LaSc2Ga3 (P4/mmm), +1.6% biaxial strain in the (001) plane, other dimensions held / PET-OMAD-S (machine-learned potential) (remark: without LO-TO splitting) / maximum zone-center phonon frequency (no LO-TO splitting): 205 1/cm
Rh5Sn (Cmmm) / HSE12 / lowest zone-center optical phonon frequency (negative if imaginary): 125.5 1/cm
WCu5 (R32) / SevenNet-0 (machine-learned potential) / C44: 29.55 GPa / Poisson's ratio (Voigt–Reuss–Hill average): 0.433 / longitudinal sound velocity v_l (polycrystalline): 4.199 km/s / S-wave velocity of the polycrystalline material: 1.443 km/s / θ_D from elastic constants: 209.0 K
Cd2ZnS3 (P3m1) / r2SCAN (remark: without LO-TO splitting) / maximum zone-center phonon frequency (no LO-TO splitting): 327 1/cm
VMo3Ru4 (P-6m2) / PBEsol / net spin moment: 0.09 Bohr magnetons per atom
Cd4STe3 (Amm2) / r2SCAN+D3(BJ) / V/N: 32.1 A^3/atom
SrNiC (P4_2/mmc) / HSE06 / computed bandgap energy: 0.00 eV
zinc-blende GaN, -1.6% biaxial strain in the (001) plane / rMS-RPBEl / V/N: 11.4 A^3/atom [observed: unstrained GaN (P63mc): volume 11.52 Å³/atom (diffraction)]
LaPdGaN (P4/nmm) / HSE03 / computed bandgap energy: 0.00 eV
ordered Cd0.8Mg0.2Se0.8Te0.2 (Imm2) / HSE06 / V/N: 29.8 A^3/atom
CaCd2ZnSe4 (R3m) / r2SCAN / formation energy per atom: -1.04 eV per atom
WMoRhPt (Pmmm) / MACE-MPA-0 (machine-learned potential) / V/N: 15.2 A^3/atom